DFT results

Crystal	Space group	Case	Theory	Remark	ΔEf [eV per atom]	observed
Al2 Cd1 Pt1	P-3m1, no. 164	-	PET-OMAD-S (machine-learned potential)	-	-0.41	-
Mn4SbAs3	P-6m2	-	PET-OMat-S (machine-learned potential)	-	-0.18	-
MoTe2 (molybdenum ditelluride)	P21/m, no. 11	-	WC	doubtful: it includes the strain energy of another functional's geometry	-0.20	formation enthalpy = -84 kJ/mol (powder, 298.15 K, quoted from O'Hare and Hope)
YAl2N3	P-3m1	-	GGA-PBEsol	-	-1.35	-
C2 N1 Nb1 Zr2	P-3m1, no. 164	-	AM05	doubtful: it includes the strain energy of another functional's geometry	-1.27	-
Ge3 Si3 Ti2 W1	C2, no. 5	-	LAK	doubtful: it includes the strain energy of another functional's geometry	-0.20	-
ordered Li2TiSi0.5Ge0.5O5	P-4m2, no. 115	-	MACE-MPA-0 (machine-learned potential)	-	-2.67	-
CdTeMoO6	P-421m	-	SCAN	doubtful: it includes the strain energy of another functional's geometry	-1.70	-
Hf1 Mo1 N6 Ti3 Zr1	Cm, no. 8	-	r²SCAN	-	-1.64	-
ordered AlTe0.5Se0.25S0.25	P3m1, no. 156	-	r²SCAN+rVV10	doubtful: it includes the strain energy of another functional's geometry	-0.62	-
Mg3 Se5 Te1 Zn3	P31m, no. 157	-	GGA-PBEsol	-	-0.88	-
Bi2 Fe1 O6 Ru1	R3, no. 146	-	r²SCAN	doubtful: it includes the strain energy of another functional's geometry	-1.27	-
epsilon-indium monoselenide	-	nanosheet, 1-layer	LDA	doubtful: it includes the strain energy of another functional's geometry	-0.43	-
CaO (calcium oxide)	-	-	MACE-MPA-0 (machine-learned potential)	-	-3.10	formation enthalpy = -635.1 kJ/mol (cubic, 298 K)
ordered Sc0.5In0.5N	Pmmn, no. 59	-	GGA-PBEsol	-	-0.94	-
Ca2 F6 Pb1	P-3m1, no. 164	-	SevenNet-0 (machine-learned potential)	-	-3.37	-
ordered PbSe0.5Te0.5	Cm, no. 8	-	PET-MAD-S 1.6 (machine-learned potential)	-	-0.60	-
Al4 Cd1 Cu1 O8	F-43m, no. 216	-	WC	doubtful: it includes the strain energy of another functional's geometry	-2.38	-
Ni1 Ru1 Si4	P4/mmm, no. 123	-	GGA-PBE	doubtful: it includes the strain energy of another functional's geometry	-0.32	-
Hg1 Li8 Na4 Pb3	Pm-3m, no. 221	-	AM05	doubtful: it includes the strain energy of another functional's geometry	-0.23	-
ordered Li3Sb0.5As0.5	Amm2, no. 38	-	GGA-PBEsol	-	-0.66	-
Co1 Ni1 Si4	R-3m, no. 166	-	MACE-MPA-0 (machine-learned potential)	-	-0.44	-
h-ScN	P63/mmc	-	SevenNet-0 (machine-learned potential)	-	-1.84	ScN (Fm-3m): formation enthalpy = -75 kcal/mol (298 K)
high quartz (silica)	-	-	SevenNet-l3i5 (machine-learned potential)	-	-2.79	SiO2 (alpha quartz, P3121): formation enthalpy = -910.7 kJ/mol (single crystal, 298.15 K)
C1 Ge4 Si5	Imm2, no. 44	-	GGA-PBE	doubtful: it includes the strain energy of another functional's geometry	0.17	-
ordered Ta0.6Nb0.4C	I4/mmm, no. 139	-	WC	-	-0.71	-
Ca1 Mg1 S2	R-3m, no. 166	-	GGA-PBE	-	-1.78	-
ordered CsYHgSe0.5S2.5	Amm2, no. 38	-	vdW-DF-cx	-	-1.59	-
ordered In0.5Al0.5P0.5Sb0.5	Pm, no. 6	-	PBEsol+D3(BJ)	doubtful: it includes the strain energy of another functional's geometry	-0.08	-
ordered Hf0.25Zr0.75	P-6m2, no. 187	-	SevenNet-0 (machine-learned potential)	-	0.00	-
Nb3 O8 W1	C2/m, no. 12	-	GGA-PBEsol	-	-2.42	-
K1 Pb2	Fd-3m, no. 227	-	r²SCAN	doubtful: the k-mesh, or the interpolation on it, may be too coarse	-0.30	-